DFT results

When CaMg2Bi2 (space group P-3m1) (+1.5% uniaxial strain along [0001]) is calculated with GW (G0W0 from PBE), the calculated smallest direct gap is 1.093 eV.

We ran HSE06@PBE on ZnSn5O6 (space group P4mm) and found that its calculated smallest direct gap is 2.182 eV.

We ran PBEsol on In5GaAl2N8 (space group Cm) (-2.4% biaxial strain in the (001) plane) and found that its calculated smallest direct gap is 0.529 eV.

We ran r2SCAN on PbGe3S4 (space group Pm) and found that its calculated smallest direct gap is 1.483 eV.

When YTaO4 (C2/c) is measured, the optical gap is 5.0 eV (single crystal, absorption edge from Tauc plots of polarized transmittance). When M'-YTaO4 (space group P2/c) is calculated with r2SCAN, the calculated smallest direct gap is 4.925 eV.

We ran PBE0@PBE on Mg3CdZn2Se6 (space group P3m1) and found that its calculated smallest direct gap is 2.899 eV.

We ran revPBE on Y3InGa3AlN8 (space group Pm) ([001] axis strained uniaxially by +2%) and found that its calculated smallest direct gap is 1.671 eV.

Measurements on As2Se3 (phase not stated) find a smallest direct gap of 2.0 eV (single crystal, 300 K, optical absorption). When As2Se3 (space group R-3m) is calculated with PBE+D3(BJ), the calculated smallest direct gap is 0.155 eV.